Computed values

tetragonal Fe₂InS₂ (I4/mmm) / GGA-PBEsol / mean atomic volume: 16.4 Å³/atom
monoclinic Cd₂HgZnSe₄ (Pm) / DFT-LDA / mean atomic volume: 26.1 Å³/atom
HfMo2CrN4 (P3m1) / SevenNet-0 (machine-learned potential) / mean atomic volume: 10.2 Å³/atom
Cs3KRb2Se6 (Imm2) / GGA-PBEsol / mean atomic volume: 43.4 Å³/atom
monoclinic TiNb₄ (C2/m), +1.6% uniaxial strain along [100] / r²SCAN / mean atomic volume: 17.9 Å³/atom
orthorhombic NbV₂Sb (Ama2) / GGA-PBEsol / mean atomic volume: 15.7 Å³/atom
CaIr2In7 (I4/mmm) / r²SCAN+rVV10+SOC / mean atomic volume: 22.4 Å³/atom
monoclinic Sr₃Mg₂P₄ (C2/m) / PET-OMat-S (machine-learned potential) / mean atomic volume: 24.7 Å³/atom
trigonal Sn₃S₂Te (P-3m1) / r²SCAN / mean atomic volume: 26.9 Å³/atom
triclinic CdHgV₂O₆ (P1), P1 order with 50% unlike pairs / PET-OMat-S (machine-learned potential) / mean atomic volume: 19.9 Å³/atom
tetragonal Zr₈Cu₂AsP (P4/m), at 5 GPa / r²SCAN / mean atomic volume: 18.5 Å³/atom
cubic HfNi₄Cd (F-43m) / r²SCAN / mean atomic volume: 13.1 Å³/atom
tetragonal Ti₃MnPd₄ (P4/mmm) / SG4 / mean atomic volume: 14.4 Å³/atom
monoclinic BiSe₂ (C2/m), -2.4% uniaxial strain along [010] / GFN1-xTB (tight binding) / mean atomic volume: 23.4 Å³/atom
triclinic C₁₄N₂H₆TeSe (P1) / r²SCAN+D4 / mean atomic volume: 12.2 Å³/atom
MoB-type WB, at 10 GPa / GGA-PBEsol / mean atomic volume: 10.0 Å³/atom [observed: WB (I41/amd) at ambient pressure: volume = 10.27 Å³/atom (diffraction)]